First-principles data

With Boltzmann equation in r2SCAN+rVV10, we obtain for Ba3SnS (Pnma) (temperature: 300) a mean lattice thermal conductivity at 300 K by the Boltzmann equation in r2SCAN of 0.89 W/(m K), a lattice thermal conductivity in its worst direction at 300 K by the Boltzmann equation in r2SCAN of 0.79 W/(m K), a ratio of the best direction's lattice thermal conductivity to the worst's at 300 K by the Boltzmann equation in r2SCAN of 1.31, a mean width of the phonons, as a share of their frequency, at 300 K by the Boltzmann equation in r2SCAN of 2.17 % and a share of the lattice thermal conductivity that is tunnelling between modes at 300 K by the Boltzmann equation in r2SCAN of 12.30 %.
Calculations on BC2P (I-42d) (temperature: 300, grain: 20) with Boltzmann equation in r2SCAN yield a mean lattice thermal conductivity at 300 K by the Boltzmann equation in r2SCAN of 394.52 W/(m K), a lattice thermal conductivity in its worst direction at 300 K by the Boltzmann equation in r2SCAN of 387.58 W/(m K), a ratio of the best direction's lattice thermal conductivity to the worst's at 300 K by the Boltzmann equation in r2SCAN of 1.05, a mean width of the phonons, as a share of their frequency, at 300 K by the Boltzmann equation in r2SCAN of 0.08 %, a share of the lattice thermal conductivity that is tunnelling between modes at 300 K by the Boltzmann equation in r2SCAN of 0.13 % and a mean lattice thermal conductivity in r2SCAN at 300 K in grains of 20 nm of 27.8 W/(m K).
Calculations on MgAs2O6 (P-31m) (temperature: 300) with Boltzmann equation in r2SCAN yield a mean lattice thermal conductivity at 300 K by the Boltzmann equation in r2SCAN of 19.66 W/(m K), a lattice thermal conductivity in its worst direction at 300 K by the Boltzmann equation in r2SCAN of 9.36 W/(m K), a ratio of the best direction's lattice thermal conductivity to the worst's at 300 K by the Boltzmann equation in r2SCAN of 2.65, a mean width of the phonons, as a share of their frequency, at 300 K by the Boltzmann equation in r2SCAN of 0.89 % and a share of the lattice thermal conductivity that is tunnelling between modes at 300 K by the Boltzmann equation in r2SCAN of 1.45 %.
With Boltzmann equation in r2SCAN+rVV10, we obtain for W2Si3As3S4 (P-6) (temperature: 300) a mean lattice thermal conductivity at 300 K by the Boltzmann equation in r2SCAN of 62.37 W/(m K), a lattice thermal conductivity in its worst direction at 300 K by the Boltzmann equation in r2SCAN of 1.45 W/(m K), a ratio of the best direction's lattice thermal conductivity to the worst's at 300 K by the Boltzmann equation in r2SCAN of 63.93, a mean width of the phonons, as a share of their frequency, at 300 K by the Boltzmann equation in r2SCAN of 0.19 % and a share of the lattice thermal conductivity that is tunnelling between modes at 300 K by the Boltzmann equation in r2SCAN of 0.69 %.
With Boltzmann equation in r2SCAN, we obtain for chalcopyrite ZnSiSb2 (temperature: 300) a mean lattice thermal conductivity at 300 K by the Boltzmann equation in r2SCAN of 20.53 W/(m K), a lattice thermal conductivity in its worst direction at 300 K by the Boltzmann equation in r2SCAN of 19.82 W/(m K), a ratio of the best direction's lattice thermal conductivity to the worst's at 300 K by the Boltzmann equation in r2SCAN of 1.05, a mean width of the phonons, as a share of their frequency, at 300 K by the Boltzmann equation in r2SCAN of 0.53 % and a share of the lattice thermal conductivity that is tunnelling between modes at 300 K by the Boltzmann equation in r2SCAN of 0.64 %.
With Boltzmann equation in r2SCAN+D4, we obtain for 2H-WTe2 (temperature: 300) a mean lattice thermal conductivity at 300 K by the Boltzmann equation in r2SCAN of 16.44 W/(m K), a lattice thermal conductivity in its worst direction at 300 K by the Boltzmann equation in r2SCAN of 1.50 W/(m K), a ratio of the best direction's lattice thermal conductivity to the worst's at 300 K by the Boltzmann equation in r2SCAN of 15.96, a mean width of the phonons, as a share of their frequency, at 300 K by the Boltzmann equation in r2SCAN of 0.36 % and a share of the lattice thermal conductivity that is tunnelling between modes at 300 K by the Boltzmann equation in r2SCAN of 0.14 %.
With Boltzmann equation in r2SCAN, we obtain for ordered CeTa1.5Nb1.5Se3S3 (P-62m) (temperature: 300) (remark: without scattering by spins) a mean lattice thermal conductivity at 300 K by the Boltzmann equation in r2SCAN of 6.28 W/(m K), a lattice thermal conductivity in r2SCAN at 300 K in the worst direction of 1.93 W/(m K) and a ratio of the lattice thermal conductivity in r2SCAN at 300 K in the best direction to that in the worst of 4.4.
With Boltzmann equation in r2SCAN, we obtain for Be10O7N2 (R3m) (temperature: 300, grain: 20) a mean lattice thermal conductivity at 300 K by the Boltzmann equation in r2SCAN of 118.61 W/(m K), a lattice thermal conductivity in its worst direction at 300 K by the Boltzmann equation in r2SCAN of 62.09 W/(m K), a ratio of the best direction's lattice thermal conductivity to the worst's at 300 K by the Boltzmann equation in r2SCAN of 2.37, a mean width of the phonons, as a share of their frequency, at 300 K by the Boltzmann equation in r2SCAN of 0.32 %, a share of the lattice thermal conductivity that is tunnelling between modes at 300 K by the Boltzmann equation in r2SCAN of 0.89 % and a mean lattice thermal conductivity in r2SCAN at 300 K in grains of 20 nm of 31.5 W/(m K).
Calculations on MgSi11C11 (P3m1) (temperature: 300) with Boltzmann equation in r2SCAN yield a mean lattice thermal conductivity at 300 K by the Boltzmann equation in r2SCAN of 113.56 W/(m K), a lattice thermal conductivity in its worst direction at 300 K by the Boltzmann equation in r2SCAN of 53.14 W/(m K), a ratio of the best direction's lattice thermal conductivity to the worst's at 300 K by the Boltzmann equation in r2SCAN of 2.71, a mean width of the phonons, as a share of their frequency, at 300 K by the Boltzmann equation in r2SCAN of 0.21 % and a share of the lattice thermal conductivity that is tunnelling between modes at 300 K by the Boltzmann equation in r2SCAN of 0.30 %.
With Boltzmann equation in r2SCAN, we obtain for Pb3BiNiNb3O13 (Cc) (temperature: 300) (remark: without scattering by spins) a mean lattice thermal conductivity at 300 K by the Boltzmann equation in r2SCAN of 0.91 W/(m K), a lattice thermal conductivity in its worst direction at 300 K by the Boltzmann equation in r2SCAN of 0.82 W/(m K) and a ratio of the best direction's lattice thermal conductivity to the worst's at 300 K by the Boltzmann equation in r2SCAN of 1.21.
With Boltzmann equation in r2SCAN+rVV10, we obtain for Mg3SbAs (P3m1) (temperature: 300) a mean lattice thermal conductivity at 300 K by the Boltzmann equation in r2SCAN of 1.14 W/(m K), a lattice thermal conductivity in its worst direction at 300 K by the Boltzmann equation in r2SCAN of 1.09 W/(m K), a ratio of the best direction's lattice thermal conductivity to the worst's at 300 K by the Boltzmann equation in r2SCAN of 1.15, a mean width of the phonons, as a share of their frequency, at 300 K by the Boltzmann equation in r2SCAN of 7.20 % and a share of the lattice thermal conductivity that is tunnelling between modes at 300 K by the Boltzmann equation in r2SCAN of 18.00 %.
Calculations on ScRh(BO3)2 (R-3) (temperature: 300, grain: 1000) with Boltzmann equation in r2SCAN yield a mean lattice thermal conductivity at 300 K by the Boltzmann equation in r2SCAN of 26.06 W/(m K), a lattice thermal conductivity in its worst direction at 300 K by the Boltzmann equation in r2SCAN of 20.03 W/(m K), a ratio of the best direction's lattice thermal conductivity to the worst's at 300 K by the Boltzmann equation in r2SCAN of 1.45, a mean width of the phonons, as a share of their frequency, at 300 K by the Boltzmann equation in r2SCAN of 0.81 %, a share of the lattice thermal conductivity that is tunnelling between modes at 300 K by the Boltzmann equation in r2SCAN of 1.05 % and a mean lattice thermal conductivity in grains of 1000 nm at 300 K by the Boltzmann equation in r2SCAN of 22.95 W/(m K).
With Boltzmann equation in r2SCAN+rVV10, we obtain for MgAs2Te2Se2 (R-3m) (temperature: 300) a mean lattice thermal conductivity at 300 K by the Boltzmann equation in r2SCAN of 1.61 W/(m K), a mean width of the phonons, as a share of their frequency, at 300 K by the Boltzmann equation in r2SCAN of 6.95 % and a share of the lattice thermal conductivity that is tunnelling between modes at 300 K by the Boltzmann equation in r2SCAN of 18.12 %.
Calculations on Li6Zn3Ge3O4N4F4 (I-4) (temperature: 300) with Boltzmann equation in r2SCAN yield a mean lattice thermal conductivity at 300 K by the Boltzmann equation in r2SCAN of 15.96 W/(m K), a lattice thermal conductivity in r2SCAN at 300 K in the worst direction of 6.67 W/(m K), a ratio of the lattice thermal conductivity in r2SCAN at 300 K in the best direction to that in the worst of 3.1, a mean width of the phonons, as a share of their frequency, in r2SCAN at 300 K of 1.0 % and a share of the lattice thermal conductivity that is tunnelling between modes at 300 K by the Boltzmann equation in r2SCAN of 2.73 %.
With Boltzmann equation in r2SCAN, we obtain for LaSiP2F (Pca2_1) (temperature: 300) a mean lattice thermal conductivity at 300 K by the Boltzmann equation in r2SCAN of 3.77 W/(m K), a lattice thermal conductivity in r2SCAN at 300 K in the worst direction of 2.96 W/(m K), a ratio of the lattice thermal conductivity in r2SCAN at 300 K in the best direction to that in the worst of 1.6, a mean width of the phonons, as a share of their frequency, in r2SCAN at 300 K of 1.7 % and a share of the lattice thermal conductivity that is tunnelling between modes at 300 K by the Boltzmann equation in r2SCAN of 6.21 %.
Calculations on AlN (P4_2/mnm) (temperature: 300) with Boltzmann equation in r2SCAN yield a mean lattice thermal conductivity at 300 K by the Boltzmann equation in r2SCAN of 250.99 W/(m K), a lattice thermal conductivity in r2SCAN at 300 K in the worst direction of 216 W/(m K), a ratio of the best direction's lattice thermal conductivity to the worst's at 300 K by the Boltzmann equation in r2SCAN of 1.48, a mean width of the phonons, as a share of their frequency, at 300 K by the Boltzmann equation in r2SCAN of 0.20 % and a share of the lattice thermal conductivity that is tunnelling between modes at 300 K by the Boltzmann equation in r2SCAN of 0.00 %. When AlN (P63mc) is measured, the thermal conductivity is 250 W/(m K) (ceramic).
Calculations on RbHg2AlTe4 (P3_121) (temperature: 300) with Boltzmann equation in r2SCAN yield a mean lattice thermal conductivity at 300 K by the Boltzmann equation in r2SCAN of 0.32 W/(m K), a lattice thermal conductivity in its worst direction at 300 K by the Boltzmann equation in r2SCAN of 0.20 W/(m K), a ratio of the best direction's lattice thermal conductivity to the worst's at 300 K by the Boltzmann equation in r2SCAN of 1.97, a mean width of the phonons, as a share of their frequency, in r2SCAN at 300 K of 4.0 % and a share of the lattice thermal conductivity that is tunnelling between modes in r2SCAN at 300 K of 30 %.
Calculations on BaCdPbP2 (R-3m) (temperature: 300) with Boltzmann equation in r2SCAN+rVV10 yield a mean lattice thermal conductivity at 300 K by the Boltzmann equation in r2SCAN of 3.57 W/(m K), a lattice thermal conductivity in its worst direction at 300 K by the Boltzmann equation in r2SCAN of 1.29 W/(m K), a ratio of the best direction's lattice thermal conductivity to the worst's at 300 K by the Boltzmann equation in r2SCAN of 3.65, a mean width of the phonons, as a share of their frequency, at 300 K by the Boltzmann equation in r2SCAN of 1.23 % and a share of the lattice thermal conductivity that is tunnelling between modes at 300 K by the Boltzmann equation in r2SCAN of 2.61 %.
Calculations on SnGe2Te3 (P3m1) (temperature: 300) with Boltzmann equation in r2SCAN+rVV10 yield a mean lattice thermal conductivity at 300 K by the Boltzmann equation in r2SCAN of 1.87 W/(m K), a lattice thermal conductivity in its worst direction at 300 K by the Boltzmann equation in r2SCAN of 1.29 W/(m K), a ratio of the best direction's lattice thermal conductivity to the worst's at 300 K by the Boltzmann equation in r2SCAN of 1.67, a mean width of the phonons, as a share of their frequency, at 300 K by the Boltzmann equation in r2SCAN of 2.30 % and a share of the lattice thermal conductivity that is tunnelling between modes at 300 K by the Boltzmann equation in r2SCAN of 10.00 %.
With Boltzmann equation in r2SCAN, we obtain for TlTaO3 (P2_1/c) (temperature: 300) a mean lattice thermal conductivity at 300 K by the Boltzmann equation in r2SCAN of 0.71 W/(m K), a lattice thermal conductivity in its worst direction at 300 K by the Boltzmann equation in r2SCAN of 0.53 W/(m K), a ratio of the best direction's lattice thermal conductivity to the worst's at 300 K by the Boltzmann equation in r2SCAN of 1.68, a mean width of the phonons, as a share of their frequency, in r2SCAN at 300 K of 6.3 % and a share of the lattice thermal conductivity that is tunnelling between modes at 300 K by the Boltzmann equation in r2SCAN of 57.86 %.
Calculations on PbSnS2 (P21/c) (temperature: 300) with Boltzmann equation in r2SCAN+rVV10 yield a mean lattice thermal conductivity at 300 K by the Boltzmann equation in r2SCAN of 1.30 W/(m K), a lattice thermal conductivity in its worst direction at 300 K by the Boltzmann equation in r2SCAN of 0.82 W/(m K), a ratio of the best direction's lattice thermal conductivity to the worst's at 300 K by the Boltzmann equation in r2SCAN of 2.12, a mean width of the phonons, as a share of their frequency, at 300 K by the Boltzmann equation in r2SCAN of 3.63 % and a share of the lattice thermal conductivity that is tunnelling between modes at 300 K by the Boltzmann equation in r2SCAN of 11.91 %. In the lab, PbSnS2 (alloy, Pnma) shows a thermal conductivity of 0.4 W/(m K) (95% dense, 295 K, laser flash).
Calculations on Ga3Al5O12 (P1) (temperature: 300) with Boltzmann equation in r2SCAN yield a mean lattice thermal conductivity at 300 K by the Boltzmann equation in r2SCAN of 20.51 W/(m K), a lattice thermal conductivity in r2SCAN at 300 K in the worst direction of 16.5 W/(m K), a ratio of the best direction's lattice thermal conductivity to the worst's at 300 K by the Boltzmann equation in r2SCAN of 1.44, a mean width of the phonons, as a share of their frequency, at 300 K by the Boltzmann equation in r2SCAN of 0.89 % and a share of the lattice thermal conductivity that is tunnelling between modes at 300 K by the Boltzmann equation in r2SCAN of 2.56 %.
Calculations on ScTiSbO6 (P312) (temperature: 300) with Boltzmann equation in r2SCAN yield a mean lattice thermal conductivity at 300 K by the Boltzmann equation in r2SCAN of 7.41 W/(m K), a lattice thermal conductivity in r2SCAN at 300 K in the worst direction of 6.60 W/(m K), a ratio of the best direction's lattice thermal conductivity to the worst's at 300 K by the Boltzmann equation in r2SCAN of 1.17, a mean width of the phonons, as a share of their frequency, at 300 K by the Boltzmann equation in r2SCAN of 2.09 % and a share of the lattice thermal conductivity that is tunnelling between modes at 300 K by the Boltzmann equation in r2SCAN of 4.34 %.
Calculations on LaGeAsO6 (P312) (temperature: 300) with Boltzmann equation in r2SCAN yield a mean lattice thermal conductivity at 300 K by the Boltzmann equation in r2SCAN of 10.10 W/(m K), a lattice thermal conductivity in its worst direction at 300 K by the Boltzmann equation in r2SCAN of 7.69 W/(m K), a ratio of the best direction's lattice thermal conductivity to the worst's at 300 K by the Boltzmann equation in r2SCAN of 1.47, a mean width of the phonons, as a share of their frequency, at 300 K by the Boltzmann equation in r2SCAN of 1.18 % and a share of the lattice thermal conductivity that is tunnelling between modes at 300 K by the Boltzmann equation in r2SCAN of 2.84 %.